Simulation summary

rhombohedral AsHgNaSb₃Sc₃ (No. 160) by vdW-DF-C09 (remark: doubtful: it includes the strain energy of another functional's geometry) -> E_form -0.33 eV/atom
Pb4SeTe3 (P4/mmm) by r2SCAN -> E_form -0.54 eV/atom
triclinic F₈Ge₂PbSn (No. 1) by LDA (remark: doubtful: it relaxed to a cell whose proportions differ from the given one's by over 8%) -> E_form -2.44 eV/atom
monoclinic Bi₂S₃Sb₂SeTe₂ (No. 6) by PBE+D3(BJ) -> E_form -0.26 eV/atom
trigonal Co₆Ge₂MgSi₄ (No. 156) by PBEsol -> E_form -0.48 eV/atom
In2GaSc3N6 (P31m) by PET-OMAD-S (machine-learned potential) -> E_form -0.98 eV/atom
triclinic Br₇ClZr₂ (No. 1) by PBE+D3(BJ) -> E_form -1.67 eV/atom
monoclinic MoTe₂ by PBE+D3(BJ) -> E_form -0.25 eV/atom [experiment: formation enthalpy -84 kJ/mol (powder, 298.15 K, quoted from O'Hare and Hope)]
monoclinic AlGaSe₈V₂ (No. 5) by PBEsol -> E_form -0.45 eV/atom
orthorhombic Al₂O₅Sn (No. 63) by SevenNet-0 (machine-learned potential) -> E_form -2.47 eV/atom
tetragonal PbPd₂Y₂ (No. 127) by PET-OMat-S (machine-learned potential) -> E_form -0.85 eV/atom
orthorhombic GeNiRu₃Si (No. 31) by PBEsol -> E_form -0.28 eV/atom
rhombohedral Mg₃Se₄Zn (No. 166) by PBE+D3(BJ) (remark: doubtful: it includes the strain energy of another functional's geometry) -> E_form -1.11 eV/atom
monoclinic Al₂Ga₂NPSb₂ (No. 3) by optB86b-vdW -> E_form -0.17 eV/atom
orthorhombic MoW (No. 65) by vdW-DF-cx (remark: doubtful: it includes the strain energy of another functional's geometry) -> E_form 0.00 eV/atom
InAlSSe (Pm) by PBE+rVV10L (remark: doubtful: it includes the strain energy of another functional's geometry) -> E_form -0.62 eV/atom